Calculated properties

gallium antimonide (GaSb), (001) in-plane biaxial strain of -2.4% | PBEsol | K_0 59 GPa; vs measured: unstrained GaSb (F-43m): bulk modulus 57 GPa
cadmium(II) oxide (CdO) [Fm-3m, #225], under 8 GPa pressure | PET-OMAD-S (machine-learned potential) (remark: without LO-TO splitting) | highest optical phonon frequency at Γ 305 cm^-1; vs measured: CdO (rocksalt, Fm-3m) at ambient pressure: highest zone-centre phonon 262 cm⁻¹ (infrared measurements)
SnSiGe₂ [P-4m2, #115] | PBEsol | a-axis lattice constant 4.105 Å | length of lattice vector c 5.848 Å | ρ 4.922 g/cm³ | mean NN distance 2.481 Å
HfZrCO [P3m1, #156] | SevenNet-l3i5 (machine-learned potential) | formation energy -1.7 eV atom⁻¹